orthorhombic RhVS3 (Pnma, No. 62); r2SCAN+rVV10; theoretical E_g^dir 0.45 eV
α-stannous sulfide, treated as non-magnetic; r2SCAN+rVV10; theoretical E_g^dir 1.15 eV; vs lab value: SnS (orthorhombic puckered-layer (Pmcn), Pnma): smallest direct gap = 1.28 eV (300 K, polarized reflection/transmission)
Ca3FeO5 (P63/mmc); hybrid DFT (HSE06); theoretical E_g^dir 1.44 eV
rhombohedral Tl2SrAs2O7 (R-3m, No. 166); hybrid DFT (HSE06); theoretical E_g^dir 5.01 eV
CdAt2 (P42/nmc); r2SCAN+rVV10; theoretical E_g^dir 1.57 eV
AuAl2TiS5 (P21/m); r2SCAN+rVV10; theoretical E_g^dir 0.19 eV
Ca4NiO5 (Pmc21); hybrid DFT (HSE06); theoretical E_g^dir 4.44 eV; ρ_calc 3.89 g/cm3; energy above the convex hull of competing phases 44 meV atom⁻¹
Ba2GdRuO5N (I4mm); hybrid DFT (HSE06); theoretical E_g^dir 1.51 eV
triclinic Li4NbO5 (P-1, No. 2); hybrid DFT (HSE06); theoretical E_g^dir 1.88 eV
stannite-type copper cobalt germanium sulfide; hybrid DFT (HSE06); theoretical E_g^dir 1.92 eV; theoretical fundamental gap including spin–orbit effects 1.88 eV
tetragonal lithium nickel dioxide (I41/amd, No. 141); r2SCAN+U; theoretical E_g^dir 0.95 eV; vs lab value: LiNiO2 (R-3m): band gap = 0.4 eV (powder)
monoclinic VN2O7 (C2/m, No. 12); r2SCAN+U+rVV10; theoretical E_g^dir 1.83 eV